Task: estimate the HSE12 result for NiTa2O6 [P42/mnm].
Answer: atomic volume 11 Å3/atom
As measured, NiTa2O6 (P42/mnm) has a volume of 11.33 Å³/atom (diffraction).